DFT results

| formula | space group | case | theory | remark | result | expt. |
|---|---|---|---|---|---|---|
| orthorhombic Au1 C1 N1 O1 | Cmcm, no. 63 | - | PBEsol | doubtful: two programs disagree under PBEsol | volume 17 Å³ per atom | - |
| cubic Al1 Mg1 Sr1 Zn1 | F-43m, no. 216 | P = 1.5 GPa | r2SCAN | without LO-TO splitting | highest zone-center phonon frequency 230 cm⁻¹ | - |
| CaCl2 | R-3m | - | rev-vdW-DF2 | - | volume 27 Å³ per atom | CaCl2 (Pnnm): volume = 28.09 Å³/atom (diffraction) |
| In4AlP4Sb | R3m | - | LAK | doubtful: it includes the strain energy of another functional's geometry | formation energy -0.4 eV per atom | - |
| trigonal Cd1 Cl6 Rb1 Tl1 | P312, no. 149 | - | PBEsol | - | mean electron effective mass 0.88 electron masses | - |
| cubic Hf1 Mg1 Pt2 | Fm-3m, no. 225 | - | r2SCAN | - | elastic constant C44 71.54 GPa; Poisson's ratio (Hill average) 0.382; longitudinal speed of sound in a polycrystal 3.991 km/s; transverse speed of sound in a polycrystal 1.744 km/s; elastic Debye temperature 228.4 K | - |
| orthorhombic N4 Nb2 V1 Zr1 | Pmm2, no. 25 | - | HSEsol+SOC | - | density of states within about 0.2 eV of the Fermi level 0.352 states/eV per atom | - |
| SnS2 | R-3m | -1.6% biaxial strain in the (0001) plane | HSE06+D3(BJ) | - | volume 21 Å³ per atom | - |
| cubic In1 La1 Y1 Zn1 | F-43m, no. 216 | - | AM05 | without LO-TO splitting | highest zone-center phonon frequency 143 cm⁻¹ | - |
| rhombohedral H6 Ni1 Sr1 | R-3m, no. 166 | - | PBEsol | - | formation energy -0.3 eV per atom | - |
| rhombohedral As6 In7 N1 | R3m, no. 160 | - | PET-OMat-S (machine-learned potential) | - | volume 28 Å³ per atom | - |
| monoclinic ordered AlP0.6As0.4 | C2, no. 5 | - | GFN1-xTB (tight binding) | without LO-TO splitting | highest zone-center phonon frequency 406 cm⁻¹ | - |
| monoclinic Cd2 Se3 Te1 Zn2 | Pm, no. 6 | - | HLE16 | - | calculated smallest direct gap 1.810 eV | - |
| Nb2Mo2CN3 | P2/m | - | SevenNet-0 (machine-learned potential) | - | volume 11 Å³ per atom | - |
| Pd3PtS8 | P-3m1 | - | r²SCAN+D3(BJ) | - | density of states within about 0.4 eV of the Fermi level 0.255 states/eV per atom; highest zone-centre vibration of the computed cell 347.8 cm⁻¹; energy of mixing from PdS2 and PtS2 in the P-3m1 structure 2.184 meV/atom | - |
| BaGaTaO5 | C2/c | - | HLE16 | - | hole mass (harmonic mean over directions) 3.504 m_e | - |